{"formula": "Sc2Mo2AlC3", "sg": "#194", "xc": "DFT-r2SCAN", "maximum local magnetic moment [Bohr magnetons]": 0.16, "μ_0M [T]": 0.01, "spin polarization ratio at the Fermi energy (absolute value) [%]": 17, "magnetic energy difference ΔE = E_other − E_FM (lowest-energy other order) [meV per magnetic atom]": 5}
{"formula": "UV2N2", "sg": "#166", "xc": "DFT-r2SCAN", "maximum local magnetic moment [Bohr magnetons]": 1.09, "μ_0M [T]": 0.24, "spin polarization ratio at the Fermi energy (absolute value) [%]": 20, "magnetic energy difference ΔE = E_other − E_FM (lowest-energy other order) [meV per magnetic atom]": -6}
{"formula": "Tl2MnPdF6", "sg": "#123", "xc": "r2SCAN+U", "maximum local magnetic moment [Bohr magnetons]": 4.13, "magnetic energy difference ΔE = E_other − E_FM (lowest-energy other order) [meV per magnetic atom]": -200}
{"formula": "SnMoF6", "sg": "#148", "xc": "r2SCAN+U", "remark": "the magnetic order is undecided", "maximum local magnetic moment [Bohr magnetons]": 1.13, "μ_0M [T]": 0.18, "magnetic energy difference ΔE = E_other − E_FM (lowest-energy other order) [meV per magnetic atom]": 0.0}
{"formula": "CaCuFe2O5", "sg": "#63", "xc": "DFT-r2SCAN", "maximum local magnetic moment [Bohr magnetons]": 3.74, "μ_0M [T]": 0.00, "magnetic energy difference ΔE = E_other − E_FM (lowest-energy other order) [meV per magnetic atom]": -62}
{"formula": "NaCu3Fe4O12", "sg": "#204", "xc": "DFT-r2SCAN", "maximum local magnetic moment [Bohr magnetons]": 2.91, "μ_0M [T]": 0.77, "spin polarization ratio at the Fermi energy (absolute value) [%]": 17, "magnetic energy difference ΔE = E_other − E_FM (lowest-energy other order) [meV per magnetic atom]": 91}
{"formula": "LiMnAs", "sg": "P4/nmm", "xc": "DFT-r2SCAN", "maximum local magnetic moment [Bohr magnetons]": 3.80, "μ_0M [T]": 0.00, "observed": "ordered moment 3.72 μB (tetragonal, antiferromagnetic, for Mn, 1.6 K, neutron powder diffraction)"}
{"formula": "Nb2ReRu3Ge2", "sg": "#224", "xc": "DFT-r2SCAN", "maximum local magnetic moment [Bohr magnetons]": 0.24, "μ_0M [T]": 0.07, "spin polarization ratio at the Fermi energy (absolute value) [%]": 82, "magnetic energy difference ΔE = E_other − E_FM (lowest-energy other order) [meV per magnetic atom]": 0.0}
{"formula": "MnMoI6", "sg": "#146", "xc": "r2SCAN+U+rVV10", "maximum local magnetic moment [Bohr magnetons]": 4.46, "μ_0M [T]": 0.29, "spin polarization ratio at the Fermi energy (absolute value) [%]": 100, "magnetic energy difference ΔE = E_other − E_FM (lowest-energy other order) [meV per magnetic atom]": 25}
{"formula": "U4C2N", "sg": "R-3m", "xc": "DFT-r2SCAN", "maximum local magnetic moment [Bohr magnetons]": 1.57, "μ_0M [T]": 0.00, "spin polarization ratio at the Fermi energy (absolute value) [%]": 0.0, "magnetic energy difference ΔE = E_other − E_FM (lowest-energy other order) [meV per magnetic atom]": -11}
{"formula": "MnCrWO6", "sg": "#102", "xc": "r2SCAN+U", "maximum local magnetic moment [Bohr magnetons]": 3.38, "μ_0M [T]": 0.00, "magnetic energy difference ΔE = E_other − E_FM (lowest-energy other order) [meV per magnetic atom]": -12}
{"formula": "UAsN", "sg": "#129", "xc": "DFT-r2SCAN", "maximum local magnetic moment [Bohr magnetons]": 0.83, "μ_0M [T]": 0.23}
{"formula": "B2 EuCd", "xc": "DFT-r2SCAN", "maximum local magnetic moment [Bohr magnetons]": 6.97, "μ_0M [T]": 0.00, "spin polarization ratio at the Fermi energy (absolute value) [%]": 0.0, "magnetic energy difference ΔE = E_other − E_FM (lowest-energy other order) [meV per magnetic atom]": -56}
{"formula": "Rb2NiP2", "sg": "#63", "xc": "r2SCAN+rVV10", "maximum local magnetic moment [Bohr magnetons]": 0.15, "μ_0M [T]": 0.05, "spin polarization ratio at the Fermi energy (absolute value) [%]": 47, "magnetic energy difference ΔE = E_other − E_FM (lowest-energy other order) [meV per magnetic atom]": 11}
{"formula": "Sr2CoO2Br2", "sg": "#139", "xc": "r2SCAN+rVV10", "maximum local magnetic moment [Bohr magnetons]": 2.40, "μ_0M [T]": 0.00, "magnetic energy difference ΔE = E_other − E_FM (lowest-energy other order) [meV per magnetic atom]": -115}
{"formula": "CoCl2", "sg": "#14", "xc": "r2SCAN+rVV10", "maximum local magnetic moment [Bohr magnetons]": 2.60, "μ_0M [T]": 0.00, "observed": "CoCl2 (rhombohedral, R-3m): ordered moment 3.1 μB (for Co, neutron diffraction)"}